Computed values

Nd₂Zn₂In₃ (Cmcm); r2SCAN; enthalpy of formation -0.52 eV per atom
AgMg₂GaS₄ (Pmn2₁), (010) slab; r2SCAN; specific surface energy 0.53 J/m2
PbTaS2 (P-6m2); r2SCAN; calculated band gap Eg 0.00 eV; vs experiment: PbTaS2 (P63/mmc): band gap 0 eV (a metal, no gap)
Zr₅InPb₃ (P6₃/mcm); r2SCAN; density ρ 9.59 g cm⁻³; energy relative to the most stable decomposition products -17 meV atom⁻¹; cohesive energy 4.78 eV per atom; Fermi-level density of states 0.58 per eV per atom
ordered Hg₀.₇₅Zn₀.₂₅Se (I4̄2m); r²SCAN+rVV10; density ρ 7.51 g cm⁻³; energy relative to the most stable decomposition products 24 meV atom⁻¹; cohesive energy 2.21 eV per atom
SrMnF₆ (R3̄); r²SCAN+U (remark: the magnetic order is undecided); largest atomic magnetic moment 2.50 Bohr magnetons; magnetic polarization J 0.30 T; lowest energy among non-FM spin configurations, referenced to FM 0.0 meV per magnetic atom
Te₂SO₇ (Pmn2₁); HSE06; calculated band gap Eg 4.98 eV
Ba₂Cu₂CoO₂S₂ (I4/mmm); Boltzmann equation in the hybrid HSE06; off-diagonal fraction κOD/κL at room temperature from phonon Boltzmann transport at the HSE06 level 10.94 %; average phonon broadening relative to mode frequency at room temperature from the BTE with the HSE06 hybrid functional 7.84 %